First-principles data

| Formula | Space group | System | Method | Remark | Result | measured |
|---|---|---|---|---|---|---|
| fct PtCo | - | - | r²SCAN | - | volume 13 Å³ per atom | volume 13.34 Å³/atom (diffraction) |
| BeMgSi2N4 | I-4 | neutral Va_Si defect | r²SCAN | - | change of the net moment by a vacancy 0.00 μB | - |
| PtSbI(201) slab | P42/mmc | - | r2SCAN+rVV10 | - | surface energy 0.5 J/m² | - |
| W2VO8 | C2/m | - | r2SCAN+rVV10 | the magnetic order is undecided | largest atomic moment 0.76 μB; magnetisation 0.08 T; size of the spin polarisation at Fermi level 100 %; lead of parallel spins over the best other order 1 meV per magnetic atom | - |
| ZrMg4N4 | P-1 | N_i defect | r²SCAN | - | binding energy of one added N atom -1.38 eV; volume that one added N atom takes up 4.3 Å³; change of the cell's net moment with one N atom added 1 μB | - |
| Al7Cu | Fm-3m | - | r²SCAN | - | shear modulus 55 GPa; Young's modulus 140 GPa | - |
| TbTeBr | Pmmn | H_i defect | r2SCAN+rVV10, against HSE06's band edges | 4f levels left out | defect's deepest level, from the nearer band edge 0.71 eV; defect's donor level, below the conduction-band bottom 1.24 eV; defect's acceptor level, above the valence-band top 0.71 eV; formation energy of interstitial H⁺ at the valence-band top 1.14 eV | - |
| AlHg17Mg18S36 | C2 | - | r2SCANh | - | formation energy -1.0 eV per atom | - |
| In3Rh4Mn(100) slab | P4/mmm | - | r²SCAN | on the MnRh2In side of (100), O next to Mn, H to Rh | barrier to splitting adsorbed H2O in r2SCAN 0.62 eV; barrier to splitting gaseous H2O in r2SCAN 0.16 eV; transition-state energy for splitting H2O in r2SCAN 0.156 eV | - |
| Fe9Nb2Zr | R-3m | - | r²SCAN | - | density 7.92 g/cm³; energy above competing phases 31 meV/atom; cohesive energy 5.08 eV/atom; states at Fermi level 0.65 per eV per atom | - |
| N2H8NaInF6 | Fm-3m | - | HSE06 | - | calculated band gap 7.7 eV | - |
| In3MgSc5(10-10) slab | P63/mcm | - | r²SCAN | - | adsorption energy of whole H2 in r2SCAN -0.24 eV | - |
| YAs15O24 | Pm | - | r2SCAN+rVV10 | - | depth of the self-trapped hole's level 2.27 eV; hole self-trapping energy 1.00 eV | - |
| CaCu6Si2 | P4/mmm | - | r²SCAN | −0.49 eV on another face | adsorption energy of H by r2SCAN -0.26 eV | - |
| AlZn2AgTe4 | I-4 | neutral Va_Ag defect, Ag-rich | r2SCAN+rVV10 | - | formation energy 0.6 eV | - |
| Y2Ge | P-62m | non-spin-polarized | r²SCAN | - | formation energy -0.7 eV per atom | - |